DFT results

Within HSE06, tetragonal nickel gallium phosphide (Ni5GaP) (P4/mmm, No. 123) (under biaxial strain of -1% in the (100) plane) is found to have a volume per atom of 11.1 Å3/atom.
Within PET-MAD-S 1.6 (machine-learned potential), orthorhombic Cu2ZnSiTe4 (Aem2, No. 39) is found to have a volume per atom of 26.7 Å3/atom.
Within WC, tetragonal cerium cobalt nickel nitride (Ce2CoNiN) (P4/mmm, No. 123) is found to have a near-Fermi-level density of states (DOS, window half-width ≈ 0.2 eV) of 2.062 states/eV per atom, a spin polarization ratio near the Fermi energy of 3.85 % and a largest single-site spin moment (m_max) of 0.525 Bohr magnetons.
Within r2SCAN+D3(BJ)-ATM, triclinic C17H15AsO4 (P1, No. 1) (remark: doubtful) is found to have a conduction-band effective mass of 3.15 m_e.
Measurements on Cs2UO2Cl4 (C2/m) find a = 11.788, b = 7.641, c = 5.769 Å (single crystal, 20 K, single-crystal X-ray diffraction, on the paper's own axes). Within PBEsol, monoclinic Cs2UO2Cl4 (C2/m, No. 12) is found to have a ρ_calc of 4.366 g/cm3, a mean NN distance of 2.493 Å, an a-axis lattice constant of 11.87 Å, a unit-cell edge length b of 7.606 Å, a unit-cell edge length c of 5.814 Å and a conventional unit cell angle β of 101.0 °.
Within MACE-MPA-0 (machine-learned potential), monoclinic Fe-Co-Ni compound Fe2Co5Ni3 (C2/m, No. 12) is found to have a shear modulus (VRH average) of 89.44 GPa, an E_Hill of 230.8 GPa, a Hill-averaged Poisson ratio of 0.290, a longitudinal sound velocity vl (polycrystalline) of 5.911 km s⁻¹, an aggregate shear-wave velocity VS of 3.214 km s⁻¹ and a θD from elastic constants of 477.5 K.
Within HSE06+D3, monoclinic ordered TiBr1.5Cl0.5I (Pm, No. 6) is found to have an a-axis lattice constant of 6.773 Å, a unit-cell edge length b of 6.039 Å, a unit-cell edge length c of 6.954 Å, a ρ_calc of 4.059 g/cm3, a mean NN distance of 2.540 Å and a conventional unit cell angle β of 116.0 °.
Cs3KRb2O6 (Imm2) (+2.4% biaxial strain in the (001) plane, other dimensions held) was studied in vdW-DF-C09, where its calculated bandgap equals 1.55 eV.
Within G0W0+BSE, rhombohedral CB4Cl6O (R3m, No. 160) (under 1.5 GPa pressure) is found to have a binding energy of the first direct exciton of 2.063 eV, an E_opt (first bright exciton) of 5.228 eV and a refractive index at 589 nm including excitonic effects of 1.771.
Within r2SCAN, rhombohedral Ru-Cu-Al compound RuCu3Al3 (R3m, No. 160) is found to have a near-Fermi-level density of states (DOS, window half-width ≈ 0.2 eV) of 0.507 states/eV per atom.
Within GW (G₀W₀@r2SCAN), tetragonal cesium silver cadmium selenide (CsAgCdSe2) (I-4m2, No. 119) is found to have a calculated bandgap of 1.91 eV.
hexagonal Mg-Y-Ag compound MgYAg2 (P63/mmc, No. 194) was studied in SOGGA11, where its volume per atom equals 23.1 Å3/atom.
monoclinic cadmium indium selenide (CdIn4Se7) (C2/c, No. 15) was studied in r2SCAN, where its volume per atom equals 30.9 Å3/atom.
Within GW (G₀W₀@r2SCAN), CuAuAl2Te4 (I-4) (at 2 GPa) is found to have a calculated Eg^dir of 1.875 eV.
Within PET-OMAD-S (machine-learned potential), rhombohedral ordered Mg0.4Hg0.4Zn0.2Te (R3m, No. 160) (R3m ordered phase, 12% dissimilar pairs) is found to have a maximum zone-centre phonon frequency ω_max of the modelled cell of 270.2 1/cm and an energy per atom referenced to the R3m-ordered phase with 25% unlike pairs of -0.249 meV atom⁻¹.
Within revM06, Cs2TlBiCl6 (Fm-3m) is found to have a calculated Eg^dir of 4.243 eV.